Measurements on CuInS2 (I-42d) find a highest zone-centre phonon of 328 cm⁻¹ (infrared spectroscopy).
Task: estimate the r²SCAN result for chalcopyrite copper indium sulfide.
Answer: pressure coefficient dν/dP of the highest optical mode at Γ 6.81 cm⁻¹ per GPa, mode Grüneisen parameter of the highest-frequency zone-center phonon 1.57, pressure coefficient of the highest-frequency Raman mode 6.81 cm⁻¹ per GPa, minimum Grüneisen parameter of zone-center modes above 50 cm⁻¹ -0.65, hydrostatic bulk modulus 74 GPa and maximum zone-center phonon frequency without the nonanalytic correction 320 1/cm

Task: estimate the r²SCAN result for Ba3LaO4 [C2/m].
Answer: pressure coefficient dν/dP of the highest optical mode at Γ 5.66 cm⁻¹ per GPa, mode Grüneisen parameter of the highest-frequency zone-center phonon 1.31, pressure coefficient of the highest-frequency Raman mode 5.66 cm⁻¹ per GPa, minimum Grüneisen parameter of zone-center modes above 50 cm⁻¹ 1.21, hydrostatic bulk modulus 83 GPa and maximum zone-center phonon frequency without the nonanalytic correction 362 1/cm